Computed values

When a (100)-oriented SrScAgTe₃ surface (space group P2₁/m) (16.2 Å thick) is calculated with HSE06, the CBM depth below vacuum is 4.37 eV.

We ran HISS on a (10-10)-oriented B8 BaO surface (13.0 Å thick) and found that its CBM depth below vacuum is 0.57 eV. Experimentally, BaO (Fm-3m) has an electron affinity of 0.57 eV (powder, quoted from Tsou and Hensley).

When a (100)-oriented LuBiO₃ surface (space group Pnma) (12.2 Å thick) is calculated with PBEsol, the CBM depth below vacuum is 3.20 eV.

When a sheet of ThOI2 (space group R3m) (4 layers) is calculated with HSE06+D3(BJ), the CBM depth below vacuum is 3.92 eV.

When a (100)-oriented Ag₂GeS₂Te surface (space group Imm2) (6.2 Å thick) is calculated with HSE06, the CBM depth below vacuum is 4.28 eV.

We ran optPBE-vdW on a (010)-oriented MgZn₂Te₃ surface (space group Cc) (19.8 Å thick) and found that its CBM depth below vacuum is 3.77 eV.

We ran HISS on a (001)-oriented arsenopyrite-type FeAsSe surface (10.8 Å thick) and found that its CBM depth below vacuum is 4.14 eV.

When a (11-20)-oriented AgInSe₂ surface (space group R3m) (6.5 Å thick) is calculated with PBEsol, the CBM depth below vacuum is 4.66 eV.

When the (110) surface of Ga3PAs2 (space group Cmc21) (11.6 Å film) is calculated with r²SCAN+SOC, the CBM depth below vacuum is 3.78 eV.

We ran HISS on a freestanding sheet of WTe₂ (space group P-6m2) (1-layer) and found that its CBM depth below vacuum is 3.54 eV.

When a (001)-oriented UPO₄Cl surface (space group Cmcm) (3.5 Å thick) is calculated with PBEsol, the CBM depth below vacuum is 4.75 eV.

When a sheet of Sn4SSe7 (space group Cm) (2 layers) is calculated with LDA (remark: doubtful), the CBM depth below vacuum is 5.34 eV.

When a (010)-oriented BaMgO₂ surface (space group Pnma) (8.7 Å thick) is calculated with BEEF-vdW, the CBM depth below vacuum is 2.21 eV.

We ran WC on a (100)-cut slab of BaZnTiSe₄ (thickness: approx. 12 Å, indexing: ordered cell, substitution: Te for outermost Se) and found that its CBM depth below vacuum is 4.25 eV.

We ran LDA on the (010) surface of MgZnS2 (space group Pnma) (5.5 Å film) and found that its CBM depth below vacuum is 3.99 eV.

When a (110)-oriented PbZrF₆ surface (space group Cmme) (15.6 Å thick) is calculated with vdW-DF-C09, the CBM depth below vacuum is 3.29 eV.

We ran r²SCAN on a (10-10)-oriented MgCd₂Se₃ surface (space group P-3m1) (13.7 Å thick) and found that its CBM depth below vacuum is 5.15 eV.

When a (100)-oriented Ba₂HfS₂Se₂ surface (space group I4/mmm) (12.3 Å thick) is calculated with r²SCAN+rVV10, the CBM depth below vacuum is 3.57 eV.

We ran r²SCAN on a (100)-cut slab of ordered Cd₀.₅Hg₀.₅S (film thickness ~10 Å, {110}-oriented with respect to the parent cubic axes) and found that its CBM depth below vacuum is 4.65 eV.

When a (010)-oriented Cd₂Zn₃S₄Se surface (space group Imm2) (7.9 Å thick) is calculated with PBEsol, the CBM depth below vacuum is 4.03 eV.

We ran r²SCAN+rVV10 on a (100)-oriented trirutile Ta₂VO₆ surface (4.8 Å thick) (remark: not the ground state) and found that its CBM depth below vacuum is 4.31 eV.

When a (010)-oriented BaAsF surface (space group C2/m) (6.7 Å thick) is calculated with HSE06, the CBM depth below vacuum is 1.91 eV.

We ran N12-SX on the (110) surface of Hg2STe (space group I-42d) (6.6 Å film) and found that its CBM depth below vacuum is 3.93 eV.

We ran HSE06 on the (010) surface of Si2GeN4 (space group P21/m) (7.4 Å film) and found that its CBM depth below vacuum is 4.33 eV.

We ran r²SCAN on a (100)-oriented K₃OBr surface (space group P4/mbm) (10.9 Å thick) and found that its CBM depth below vacuum is 0.64 eV.

When a (010)-oriented Al₂BiSbO₈ surface (space group Cmmm) (9.8 Å thick) is calculated with HSE06, the CBM depth below vacuum is 6.49 eV.

We ran HSE06 on Cd substituting for Tl in a sheet of CaTlI3 (1 in 6) (remark: doubtful) and found that its CBM depth below vacuum is 3.70 eV.

We ran rev-vdW-DF2 on a (100)-oriented BaAl₂S₄ surface (space group P4/nbm) (7.7 Å thick) and found that its CBM depth below vacuum is 3.25 eV.

When a (11-20)-oriented LaTlSeTe surface (space group R3m) (6.7 Å thick) is calculated with HSE06, the CBM depth below vacuum is 2.94 eV.

When a (001)-oriented monoclinic PbSeO₄ surface (10.5 Å thick) is calculated with mBEEF, the CBM depth below vacuum is 4.01 eV.

When the (11-20) surface of RbMgIrCl6 (space group P312) (6.3 Å film) is calculated with HSE06, the CBM depth below vacuum is 4.89 eV.

We ran MGGAC on a (11-20)-oriented CsYSnCl₆ surface (space group P312) (14.3 Å thick) and found that its CBM depth below vacuum is 2.42 eV.